Simulation summary

Within PBE+D3(BJ), HfSeS (P-3m1) (+3% biaxial strain in the (0001) plane, other dimensions held) is found to have a computed band-gap energy of 0.57 eV. Within GGA-PBE, trigonal La<sub>3</sub>ScO<sub>6</sub> (#156) is found to have a computed minimum vertical band gap of 3.472 eV. Within SCAN, monoclinic Zr<sub>2</sub>TiPtSi<sub>4</sub> (#6) (ε<sub>biax</sub> = +2% in the (001) plane, all other strains zero) is found to have a DOS near E<sub>F</sub> (about ±0.2 eV) of 0.475 states/eV per atom. tetragonal Sr<sub>2</sub>TiNbO<sub>6</sub> (#123) was studied in WC (remark: doubtful: it includes the strain energy of another functional's geometry), where its formation energy per atom equals -3.23 eV atom⁻¹. Within r2SCAN meta-GGA, Ba3Ir2CoO9 (P63/mmc) is found to have a highest spin magnetic moment among all atomic sites of 2.810 μB. Experimentally, ZrN (Fm-3m) has a volume of 11.99 Å³/atom (diffraction). hexagonal ZrN (#194) was studied in DFT-LDA, where its average volume per atom equals 11.7 Å³ per atom. Within r2SCAN meta-GGA, MoSiC2 (P3m1) is found to have an average volume per atom of 11.5 Å³ per atom. rhombohedral Pb<sub>6</sub>CdSe<sub>7</sub> (#166) was studied in r2SCAN meta-GGA (remark: doubtful), where its m<sub>e</sub>* equals 0.15 m_e.